DFT results

- BiScO₄ (P2/c, monoclinic): r2SCAN+rVV10, harmonic lowest Γ-point optical phonon frequency (r2SCAN, negative if imaginary) 117 1/cm, maximum Γ-point phonon frequency ω_max (r²SCAN, no non-analytic term correction) 681 1/cm, DFT (r2SCAN) frequency of the lowest-lying period-doubling lattice mode (imaginary taken as negative) 66 1/cm, r2SCAN imaginary soft-mode frequency (most negative value, 0 if none) 0 1/cm, highest frequency in the r²SCAN phonon dispersion 701 1/cm, average phonon frequency (r2SCAN) 351 1/cm
- Sc2SbTe (R-3m), element: Te: r2SCAN+rVV10, harmonic lowest Γ-point optical phonon frequency (r2SCAN, negative if imaginary) 118 1/cm, maximum Γ-point phonon frequency ω_max (r²SCAN, no non-analytic term correction) 221 1/cm, DFT (r2SCAN) frequency of the lowest-lying period-doubling lattice mode (imaginary taken as negative) 60 1/cm, r2SCAN imaginary soft-mode frequency (most negative value, 0 if none) 0 1/cm, highest frequency in the r²SCAN phonon dispersion 221 1/cm, average phonon frequency (r2SCAN) 144 1/cm
- thortveitite-type indium germanate: r2SCAN, harmonic lowest Γ-point optical phonon frequency (r2SCAN, negative if imaginary) -9 1/cm, maximum Γ-point phonon frequency ω_max (r²SCAN, no non-analytic term correction) 1020 1/cm, DFT (r2SCAN) frequency of the lowest-lying period-doubling lattice mode (imaginary taken as negative) -48 1/cm, r2SCAN imaginary soft-mode frequency (most negative value, 0 if none) -48 1/cm, highest frequency in the r²SCAN phonon dispersion 1061 1/cm
- chalcopyrite MgSnAs₂ (I4̄2d, tetragonal): r2SCAN, harmonic lowest Γ-point optical phonon frequency (r2SCAN, negative if imaginary) 68 1/cm, maximum Γ-point phonon frequency ω_max (r²SCAN, no non-analytic term correction) 289 1/cm, DFT (r2SCAN) frequency of the lowest-lying period-doubling lattice mode (imaginary taken as negative) 48 1/cm, r2SCAN imaginary soft-mode frequency (most negative value, 0 if none) 0 1/cm, highest frequency in the r²SCAN phonon dispersion 305 1/cm, average phonon frequency (r2SCAN) 173 1/cm
- Ag₆MnTaSe₈ (F4̄3m, cubic): r2SCAN, harmonic lowest Γ-point optical phonon frequency (r2SCAN, negative if imaginary) 21 1/cm, maximum Γ-point phonon frequency ω_max (r²SCAN, no non-analytic term correction) 265 1/cm, DFT (r2SCAN) frequency of the lowest-lying period-doubling lattice mode (imaginary taken as negative) 16 1/cm, r2SCAN imaginary soft-mode frequency (most negative value, 0 if none) 0 1/cm, highest frequency in the r²SCAN phonon dispersion 265 1/cm, average phonon frequency (r2SCAN) 127 1/cm
- ScNbSb (I4/mmm, tetragonal): r2SCAN, harmonic lowest Γ-point optical phonon frequency (r2SCAN, negative if imaginary) 99 1/cm, maximum Γ-point phonon frequency ω_max (r²SCAN, no non-analytic term correction) 250 1/cm, DFT (r2SCAN) frequency of the lowest-lying period-doubling lattice mode (imaginary taken as negative) -24 1/cm, r2SCAN imaginary soft-mode frequency (most negative value, 0 if none) -24 1/cm, highest frequency in the r²SCAN phonon dispersion 250 1/cm
- Sc₆CN₂ (C2/m, monoclinic): r2SCAN, harmonic lowest Γ-point optical phonon frequency (r2SCAN, negative if imaginary) 176 1/cm, maximum Γ-point phonon frequency ω_max (r²SCAN, no non-analytic term correction) 543 1/cm, DFT (r2SCAN) frequency of the lowest-lying period-doubling lattice mode (imaginary taken as negative) 67 1/cm, r2SCAN imaginary soft-mode frequency (most negative value, 0 if none) 0 1/cm, highest frequency in the r²SCAN phonon dispersion 599 1/cm, average phonon frequency (r2SCAN) 308 1/cm
- Hg₄TeSe₂S (I4̄2m, tetragonal): r2SCAN, harmonic lowest Γ-point optical phonon frequency (r2SCAN, negative if imaginary) 15 1/cm, maximum Γ-point phonon frequency ω_max (r²SCAN, no non-analytic term correction) 235 1/cm, DFT (r2SCAN) frequency of the lowest-lying period-doubling lattice mode (imaginary taken as negative) 10 1/cm, r2SCAN imaginary soft-mode frequency (most negative value, 0 if none) 0 1/cm, highest frequency in the r²SCAN phonon dispersion 244 1/cm, average phonon frequency (r2SCAN) 104 1/cm
- Mg2CdZn2Te5 (I-4m2): r2SCAN+rVV10, harmonic lowest Γ-point optical phonon frequency (r2SCAN, negative if imaginary) 33 1/cm, maximum Γ-point phonon frequency ω_max (r²SCAN, no non-analytic term correction) 300 1/cm, DFT (r2SCAN) frequency of the lowest-lying period-doubling lattice mode (imaginary taken as negative) 19 1/cm, highest frequency in the r²SCAN phonon dispersion 302 1/cm, average phonon frequency (r2SCAN) 135 1/cm, ω_upper/ω_lower of the lowest phonon gap (r2SCAN, 1 if none) 1.05
- KLiZn₃O₄ (Cm, monoclinic), element: K: r2SCAN, harmonic lowest Γ-point optical phonon frequency (r2SCAN, negative if imaginary) 102 1/cm, maximum Γ-point phonon frequency ω_max (r²SCAN, no non-analytic term correction) 649 1/cm, DFT (r2SCAN) frequency of the lowest-lying period-doubling lattice mode (imaginary taken as negative) 69 1/cm, r2SCAN imaginary soft-mode frequency (most negative value, 0 if none) 0 1/cm, highest frequency in the r²SCAN phonon dispersion 683 1/cm, average phonon frequency (r2SCAN) 303 1/cm
- LaGeBi (Cmcm, orthorhombic): r2SCAN, harmonic lowest Γ-point optical phonon frequency (r2SCAN, negative if imaginary) 51 1/cm, maximum Γ-point phonon frequency ω_max (r²SCAN, no non-analytic term correction) 184 1/cm, DFT (r2SCAN) frequency of the lowest-lying period-doubling lattice mode (imaginary taken as negative) 32 1/cm, r2SCAN imaginary soft-mode frequency (most negative value, 0 if none) 0 1/cm, highest frequency in the r²SCAN phonon dispersion 185 1/cm, average phonon frequency (r2SCAN) 104 1/cm
- kyawthuite (bismuth antimonate): r2SCAN, harmonic lowest Γ-point optical phonon frequency (r2SCAN, negative if imaginary) 59 1/cm, maximum Γ-point phonon frequency ω_max (r²SCAN, no non-analytic term correction) 774 1/cm, DFT (r2SCAN) frequency of the lowest-lying period-doubling lattice mode (imaginary taken as negative) 33 1/cm, r2SCAN imaginary soft-mode frequency (most negative value, 0 if none) 0 1/cm, highest frequency in the r²SCAN phonon dispersion 782 1/cm, average phonon frequency (r2SCAN) 351 1/cm [experimental value: highest zone-centre phonon = 783 cm⁻¹ (powder, Raman)]
- Ta₅W₅Mo₂ (P4/mmm, tetragonal): r2SCAN, harmonic lowest Γ-point optical phonon frequency (r2SCAN, negative if imaginary) 37 1/cm, maximum Γ-point phonon frequency ω_max (r²SCAN, no non-analytic term correction) 244 1/cm, DFT (r2SCAN) frequency of the lowest-lying period-doubling lattice mode (imaginary taken as negative) 18 1/cm, r2SCAN imaginary soft-mode frequency (most negative value, 0 if none) 0 1/cm, highest frequency in the r²SCAN phonon dispersion 256 1/cm, average phonon frequency (r2SCAN) 164 1/cm
- holmium scandate (Pnma, orthorhombic): r2SCAN, harmonic lowest Γ-point optical phonon frequency (r2SCAN, negative if imaginary) 78 1/cm, maximum Γ-point phonon frequency ω_max (r²SCAN, no non-analytic term correction) 671 1/cm, DFT (r2SCAN) frequency of the lowest-lying period-doubling lattice mode (imaginary taken as negative) 26 1/cm, r2SCAN imaginary soft-mode frequency (most negative value, 0 if none) 0 1/cm, highest frequency in the r²SCAN phonon dispersion 705 1/cm, average phonon frequency (r2SCAN) 335 1/cm
- Li₇Mg₂ (P3̄1m, trigonal): r2SCAN, harmonic lowest Γ-point optical phonon frequency (r2SCAN, negative if imaginary) 101 1/cm, maximum Γ-point phonon frequency ω_max (r²SCAN, no non-analytic term correction) 319 1/cm, DFT (r2SCAN) frequency of the lowest-lying period-doubling lattice mode (imaginary taken as negative) 47 1/cm, r2SCAN imaginary soft-mode frequency (most negative value, 0 if none) 0 1/cm, highest frequency in the r²SCAN phonon dispersion 342 1/cm, average phonon frequency (r2SCAN) 220 1/cm
- spinel cadmium chromite: harmonic phonons (r2SCAN, with PBEsol+U's Born charges) lowest Γ-point optical phonon frequency (r2SCAN, negative if imaginary) 130 1/cm, maximum Γ-point phonon frequency ω_max (r²SCAN, no non-analytic term correction) 691 1/cm, DFT (r2SCAN) frequency of the lowest-lying period-doubling lattice mode (imaginary taken as negative) 77 1/cm, r2SCAN imaginary soft-mode frequency (most negative value, 0 if none) 0 1/cm, highest frequency in the r²SCAN phonon dispersion 691 1/cm, average phonon frequency (r2SCAN) 382 1/cm [experimental value: highest zone-centre phonon = 647 cm⁻¹ (cubic spinel, single crystal, 290 K, Raman scattering)]